Computed values

compound  space group  system  theory  remark  highest zone-center phonon frequency [cm⁻¹]  experimental value
AlNiAg  R3m  -  EAM (force field)  doubtful: it relaxed to a cell whose proportions differ from the given one's by over 8%; without LO-TO splitting  262  -
Mo$_{2}$W  P$\bar{3}$m1  -  r²SCAN  without LO-TO splitting  242  -
TiAlC2  P4/mmm  -  PBE  without LO-TO splitting  592  -
AlGa$_{5}$P$_{6}$  P3m1  ε$_{biax}$ = +1% in the (0001) plane, all other strains zero  PBE  without LO-TO splitting  433  -
fluorite-type CoSi$_{2}$  Fm$\bar{3}$m  -  r²SCAN  without LO-TO splitting  348  -
ordered CdS$_{0.5}$Se$_{0.5}$  Pmn2$_{1}$  -  PET-MAD-S 1.6 (machine-learned potential)  without LO-TO splitting  274  -
epsilon-CoSi  -  -  PBE  without LO-TO splitting  424  highest zone-centre phonon = 420 cm⁻¹ (single crystal, infrared reflectivity)
In2PAs  P-4m2  +1.6% biaxial strain in the (110) plane  GFN1-xTB (tight binding)  without LO-TO splitting  322  -
AlInLi$_{2}$S$_{4}$  I$\bar{4}$  -  PET-MAD-S 1.6 (machine-learned potential)  without LO-TO splitting  429  -
ZnHgSTe  R3m  -  Stillinger-Weber (force field)  without LO-TO splitting  415  -
ordered Sr$_{0.5}$Ca$_{0.5}$F$_{2}$  R$\bar{3}$m  ε$_{biax}$ = +3% in the (0001) plane, all other strains zero  PBEsol  without LO-TO splitting  306  -
ordered Hf$_{0.75}$Zr$_{0.25}$Mo$_{2}$  R3m  -  PBEsol  without LO-TO splitting  341  -
1T-PtSe2  P-3m1  at 3 GPa  PBE+D3(BJ)  without LO-TO splitting  220  -
HgCdSSe  R3m  [0001] axis strained uniaxially by +2.4%  LDA  without LO-TO splitting  257  -
Ti$_{4}$CdP$_{4}$S  I4/mmm  -  PBEsol  without LO-TO splitting  390  -
wurtzite SiC  -  starting from the wurtzite structure  PBEsol  without LO-TO splitting  828  SiC (3C (zinc blende), F-43m): highest zone-centre phonon = 797.5 cm⁻¹ (292 K, FTIR reflectance)
FeB-type TiSi  Pnma  [010] axis strained uniaxially by +1.5%  r²SCAN  without LO-TO splitting  453  -
SnTi$_{2}$O$_{6}$  C222  in the SnGe$_{2}$O$_{6}$ lattice  SevenNet-l3i5 (machine-learned potential)  without LO-TO splitting  1063  -
Al2B2As3P  P-6m2  -  PBE+D3(BJ)  without LO-TO splitting  819  -
pyrochlore Hf$_{2}$Lu$_{2}$O$_{7}$  Fd$\bar{3}$m  -  PBEsol  without LO-TO splitting  810  -
L21 Co$_{2}$NiGe  -  -  MACE-MPA-0 (machine-learned potential)  without LO-TO splitting  214  -
Sr2ZrSnO6  Pmm2  -  MACE-MPA-0 (machine-learned potential)  without LO-TO splitting  734  -
ZnBeCd$_{4}$Se$_{2}$Te$_{4}$  P3m1  -  PET-OMAD-S (machine-learned potential)  without LO-TO splitting  529  -
MnP-type IrSi  Pnma  +2.25% shear strain between [100] and [010]  PBE  without LO-TO splitting  419  -
ordered Ge$_{0.25}$Si$_{0.75}$  P$\bar{4}$m2  -  PET-OMAD-S (machine-learned potential)  without LO-TO splitting  482  Ge0.25Si0.75 (diamond-type random alloy, Fd-3m): highest zone-centre phonon = 502 cm⁻¹ (film, 300 K, Raman scattering)
CuMgP  P$\bar{6}$2m  -  PBE  without LO-TO splitting  316  -
GaAuO$_{3}$  C2/c  -  SevenNet-0 (machine-learned potential)  without LO-TO splitting  593  -
Co$_{4}$WNb  F$\bar{4}$3m  -  MACE-MPA-0 (machine-learned potential)  without LO-TO splitting  325  -
TiCoNiSi6  P3m1  -  SevenNet-0 (machine-learned potential)  without LO-TO splitting  419  -
dhcp Al  P6$_{3}$/mmc  (0001)-plane biaxial strain: +3%  PBE  without LO-TO splitting  329  -
TiZrN  Pmn2$_{1}$  -  PET-OMat-S (machine-learned potential)  without LO-TO splitting  537  -
hexagonal Lu$_{2}$O$_{3}$  -  (0001)-plane biaxial strain: -0.75%  PBEsol  without LO-TO splitting  542  unstrained Lu2O3 (Ia-3): highest zone-centre phonon = 612 cm⁻¹ (Raman)